Simulation summary

Within GW (G₀W₀@PBE), NaCl-type caesium fluoride (at p = 1 GPa) is found to have a theoretical band gap of 8.4 eV. Measurements on CsF (Fm-3m) at ambient pressure find a band gap of 9.8 eV (single crystal, direct). ZB gallium monoarsenide was studied in GW (G₀W₀@PBEsol), where its theoretical band gap equals 1.3 eV. In experiments on it, the band gap is 1.43 eV (bulk). rock-salt magnesium monoxide was studied in HSE06@PBE, where its theoretical band gap equals 6.5 eV. Measurements on it find a band gap of 7.8 eV (rock-salt, approximate). Within LDA, half-Heusler PdScSb is found to have a theoretical band gap of 0.3 eV. As measured, PdScSb (F-43m) has a band gap of 0.23 eV. Ir2GeSi [Fm-3m] was studied in LDA, where its theoretical band gap equals 0.0 eV. Within GW (G₀W₀@PBE), hexagonal tripotassium antimonide is found to have a theoretical band gap of 0.8 eV. As measured, K3Sb (P63/mmc) has a band gap of 1.1 eV (hexagonal, n-type photocathode). rhombohedral sodium indium fluoride (NaInF<sub>2</sub>) [No. 166] was studied in HSE06+D3(BJ), where its theoretical band gap equals 0.0 eV. sphalerite zinc telluride (at p = 3 GPa) was studied in PBE, where its theoretical band gap equals 1.6 eV. When ZnTe (cubic, F-43m) at ambient pressure is measured, the band gap is 2.26 eV (300 K). Within PBEsol, tetragonal magnesium zinc fluoride (MgZnF<sub>4</sub>) [No. 109] is found to have a theoretical band gap of 4.5 eV. TiTaW2 [P4/mmm] was studied in LAK, where its theoretical band gap equals 0.0 eV. Within r²SCAN+D4, zinc-blende GaP [F-43m] is found to have a theoretical band gap of 1.8 eV. As measured, it has a band gap of 2.25 eV (zincblende, 300 K). Within HSE06@PBE, tetragonal LiBGeSe<sub>4</sub> [No. 82] is found to have a theoretical band gap of 2.6 eV.